2H-moly disulfide in P63/mmc, Fe atom occupying a Mo lattice site, under +0.75% of biaxial strain in the (0001) plane, 1 in 8 by DFT (PBE) -> net magnetic moment of the simulation cell (spin only) 2 μB, highest spin magnetic moment among all atomic sites 1.962 μB
anatase (titanium(IV) oxide) by HSE06 hybrid DFT -> calculated bandgap 3.55 eV [expt.: band gap = 3.2 eV (anatase)]
alpha-NiS in P63/mmc by DFT (PBE) -> E_f -0.33 eV/atom [expt.: formation enthalpy = -92.8 kJ/mol (NiAs type, 298 K)]
Al4BSb2As3 in Imm2 by DFT (PBEsol) -> average volume per atom 23.2 Å3/atom
tetragonal strontium titanium trioxide by DFT (PBE) -> cell length a 5.555 Å, c-axis lattice parameter 7.893 Å, ρ 5.003 g/cc, nearest-neighbor distance averaged over all atoms 2.111 Å, average distance d_avg from Ti to the 6 nearest atoms 1.972 Å [expt.: a = 5.511, c = 7.796 Å (diffraction); SrTiO3 (tausonite, cubic perovskite, Pm-3m): density = 5.12 g/cm³]
TaCo3 in R-3m, (0001)-oriented surface, 4.1 Å film by EAM (force field) -> specific surface energy 2.03 J m-2
Mo2SeTe3 in Pm by PBE+D3(BJ) -> cell length a 6.245 Å, unit-cell edge length b 3.412 Å, c-axis lattice parameter 13.09 Å, ρ 7.803 g/cc, nearest-neighbor distance averaged over all atoms 2.655 Å, cell angle beta (conventional cell) 93.70 °
hexagonal gadolinium sesquioxide in P-3m1, (0001)-oriented surface, 17.5 Å film by DFT (PBEsol) -> nearest-neighbor distance averaged over all atoms 2.298 Å, slab thickness d between the centres of the outermost atoms 15.84 Å, separation of the closest pair of atoms 2.227 Å
In2Al3As4Sb in Cm, Se atom occupying an As lattice site (site 4 of 4), 1 in 12 by DFT (PBE) (remark: doubtful) -> net magnetic moment of the simulation cell (spin only) 0.105 μB, highest spin magnetic moment among all atomic sites 0.006 μB
CdInAlO4 in Imma by DFT (PBEsol) -> cell length a 6.016 Å, unit-cell edge length b 6.359 Å, c-axis lattice parameter 8.881 Å
SbTe in P-3m1, I atom occupying a Te lattice site (site 3 of 3), 1 in 18 by PBE+D3(BJ) -> calculated occupied-unoccupied gap 0.000 eV
WVS4 in P-6m2, P atom occupying a S lattice site (next to 3 W), 6.25% P by PBE+D3(BJ) -> mean density of states in a window of roughly ±0.4 eV centred on EF 0.408 states/eV per atom, spin polarisation in the vicinity of the Fermi level -19.27 %, net magnetic moment of the simulation cell (spin only) 3.026 μB, highest spin magnetic moment among all atomic sites 0.726 μB
WMoTe4 in Pmn21, two-dimensional crystal, 2 layers by PBE+D3(BJ) -> cleavage energy 0.59 J m-2
Mo6PtAl in Pm-3, Ga substituting for Pt, 1 in 4 by DFT (PBEsol) -> mean density of states in a window of roughly ±0.4 eV centred on EF 0.652 states/eV per atom
AlB3N4, two-dimensional crystal by LAK (remark: doubtful: it includes the strain energy of another functional's geometry) -> mixing energy relative to isostructural BN and AlN sheets 272.0 meV/atom
Al3P2As in I-4m2, (100) surface, 7.9 Å film by HSE06@PBE -> calculated smallest valence-to-conduction band gap at the same k-point 2.443 eV